Simulation summary

cubic AsNi (space group Fm-3m)
functional: GGA-PBE
ΔEf: -0.03 eV per atom
experimental value: AsNi (hexagonal, P63/mmc): formation enthalpy -72 kJ/mol (298 K)

ThCr2Si2-type As₂BaPd₂
functional: rSCAN
computed Eg: 0.00 eV
experimental value: band gap 0 eV (a metal, no gap)

B20 CoSi (space group P2₁3), at the lattice parameters of CoGe
functional: MACE-MPA-0 (machine-learned potential)
lowest q = 0 optical phonon frequency ν_opt (minus sign if imaginary): 91.75 cm⁻¹

trigonal GeMg₄O₈Si (space group P3m1)
functional: r²SCAN
computed Eg: 4.75 eV

tetragonal Ba₂CoO₆Ta (space group P4/mmm)
functional: HSE03
computed Eg: 0.00 eV

HfTiC2 (space group Cmmm)
functional: GGA-PBE
volume per atom: 12.2 Å^3/atom

rhombohedral HgMgS₂ (space group R3m)
functional: r²SCAN
remark: without LO-TO splitting
highest optical phonon frequency at Γ: 333 cm⁻¹

WMoSi (space group P3m1)
functional: WC
computed Eg: 0.00 eV

Sb₂SeTe₂, two-dimensional crystal, -1% uniaxial strain along the shortest lattice vector
functional: GGA-PBEsol
remark: doubtful
CBM depth below vacuum: 4.62 eV

orthorhombic AlHf₃N (space group Cmcm), (001) biaxial strain, ε = +1.5%
functional: GGA-PBE
volume per atom: 17.1 Å^3/atom

cubic Mo₃Ti (space group Pm-3n)
functional: WC
remark: doubtful
density of electronic states g(E) within roughly 0.2 eV on either side of the Fermi level: 1.066 states/eV per atom

orthorhombic Si₇Sn (space group Amm2), (001) biaxial strain, ε = -2%
functional: r²SCAN
lowest q = 0 optical phonon frequency ν_opt (minus sign if imaginary): 59.21 cm⁻¹